First-principles data

CuPt-ordered In2AsSb, under biaxial strain of +1.6% in the (11-20) plane; LAK (remark: doubtful); density of states within about 0.2 eV of the Fermi energy: 0.012 states/eV per atom
1T-RhTe2 (P-3m1); vdW-DF (remark: doubtful: it relaxed to a cell whose proportions differ from the given one's by over 8%); density of states within about 0.2 eV of the Fermi energy: 0.636 states/eV per atom
SbVCl4I4 (Pmmm); PBE+D3(BJ); density of states within about 0.2 eV of the Fermi energy: 0.386 states/eV per atom; spin polarization P close to the Fermi level: 34.42 %; max. atomic spin moment ms: 1.045 μB
Zn4GeSiO8 (P3m1); DFT (PBEsol); harmonic average of the effective mass of holes over crystal directions: 1.323 m₀
Mn2SeTe (R3m), spin-paired calculation; DFT-LDA; theoretical band-gap energy: 0.00 eV [measured: Mn2SeTe (alloy, P63mc): band gap = 2.7 eV (film, UV-visible optical transmission)]
TiO2(B) (C2/m), +1.5% biaxial strain in the (100) plane, other dimensions held; rigid-ion Morse (force field) (remark: doubtful: it relaxed to a cell whose proportions differ from the given one's by over 8%); E_strained − E_unstrained: 6.383 meV per atom; average in-plane stress (σxx + σyy)/2 (tensile > 0): 5.270 GPa
HfTiO4 (R-3m); DFT (PBE); E_form: -3.10 eV per atom [measured: HfTiO4 (orthorhombic alpha-PbO2 type, disordered, Pbcn): formation enthalpy = -2034 kJ/mol, or -3.513 eV/atom (powder, 298 K, oxide-melt solution calorimetry with tabulated oxide enthalpies)]
rhombohedral MoS2, [11-20] axis strained by +2.4%, remaining dimensions unchanged; non-SCC DFTB+LJ (tight binding); harmonic average of the effective mass of holes over crystal directions: 0.614 m₀ [measured: unstrained MoS2 (2H, P63/mmc): hole mass = 0.8 m_e (in the basal plane, 20 K, ARPES)]
Ni3Cu3Sn2 (Pmm2), +1% uniaxial strain parallel to [001]; DFT (PBEsol); density of states within about 0.2 eV of the Fermi energy: 0.519 states/eV per atom; E_strained − E_unstrained: 0.448 meV per atom; uniaxial stress (+ tensile, − compressive): 1.146 GPa
TiSnS4 (Imma); DFT-LDA; mean atomic volume: 20.7 Å³ per atom
In2Ga3AlP6 (Cm), -1.5% uniaxial strain parallel to [010]; DFT (PBEsol); theoretical band-gap energy: 1.18 eV
Hf3O (P312); MACE-MPA-0 (machine-learned potential); mean atomic volume: 17.3 Å³ per atom
CuZnFe4O8 (R3m); PBE+U; mean atomic volume: 11.0 Å³ per atom
Mg2CdZnO4 (Pm), +1.6% biaxial strain in the (001) plane, other dimensions held; revPBE+D3(BJ); harmonic average of the effective mass of holes over crystal directions: 0.866 m₀
Li2Cd5 (P4/mbm); PET-OMAD-S (machine-learned potential) (remark: without LO-TO splitting); highest optical phonon frequency at Γ: 313 cm^-1
W2Se3Te, 2D sheet, both in-plane lattice constants changed by +3.2%; DFT-LDA; harmonic average of the effective mass of holes over crystal directions: 1.783 m₀
BaTiTe3 (P63/mmc); WC; density of states within about 0.2 eV of the Fermi energy: 0.485 states/eV per atom; elastic tensor component C11: 60.85 GPa; elastic tensor component C12: 43.39 GPa; elastic tensor component C13: 25.67 GPa; elastic tensor component C33: 74.69 GPa; elastic tensor component C44: -5.14 GPa
CdPbSSe (P3m1), in the CdHgSSe lattice; DFT (PBE); theoretical band-gap energy: 0.35 eV
3C-SiC (F-43m), P = 2 GPa; DFT (PBEsol); mean atomic volume: 10.4 Å³ per atom [measured: SiC (F-43m) at ambient pressure: volume = 10.35 Å³/atom (diffraction)]
In4TeSe2S (P3m1); PBE+D3(BJ); elastic tensor component C33: 37.33 GPa; elastic tensor component C44: 9.15 GPa; polycrystalline Poisson's ratio ν (Hill average): 0.276
Ba3SrO4 (Pm-3m), [001] axis strained by +4.5%, remaining dimensions unchanged; MACE-MPA-0 (machine-learned potential); E_strained − E_unstrained: 13.26 meV per atom; uniaxial stress (+ tensile, − compressive): 4.074 GPa
cubic Y2O3 (Ia-3); DFT-LDA; theoretical band-gap energy: 3.94 eV [measured: band gap = 5.6 eV (approximate)]
Be2Cd2HgSe5 (P3m1); DFT (PBE) (remark: doubtful: the gap is so narrow that the bands may be crossed or inverted); theoretical direct band gap: 0.086 eV
BaSnO3 (C2/m), in the BaBiO3 lattice; DFT (PBE); average nearest-neighbor distance: 2.342 angstrom; avg. NN distance at the Sn site (6 neighbors): 2.212 angstrom
Si2C3 (I-4m2), -2.4% uniaxial strain parallel to [001]; r2SCAN meta-GGA; mean strain normal to the load axis: 0.603 %
ZrO2 (Pca21), under biaxial strain of +0.5% in the (001) plane; DFT (PBE); mean atomic volume: 11.8 Å³ per atom [measured: unstrained ZrO2 (Pca21): volume = 11.28 Å³/atom (diffraction)]
Ga2NAs (P-4m2); r2SCAN meta-GGA; density ρ: 5.767 g/cm³; average nearest-neighbor distance: 2.138 angstrom; lattice parameter along the a axis: 3.604 angstrom; lattice constant c: 5.063 angstrom; avg. NN distance at the N site (4 neighbors): 2.063 angstrom
TaWS4, sheet; r2SCAN meta-GGA; work function Φ: 5.98 eV
Ba2BiTaO6 (C2/m); DFT (PBEsol); mean atomic volume: 15.7 Å³ per atom
SrO2 (I4/mmm); r2SCAN+rVV10; compression modulus: 92 GPa
YZn5 (P6/mmm); r2SCAN meta-GGA (remark: doubtful: it includes the strain energy of another functional's geometry); E_form: -0.34 eV per atom
NaP2BiSe6 (P21); DFT (PBE) (remark: doubtful: the k-points may have missed a band edge, or a crossing of bands); CBM effective mass: 1.33 m₀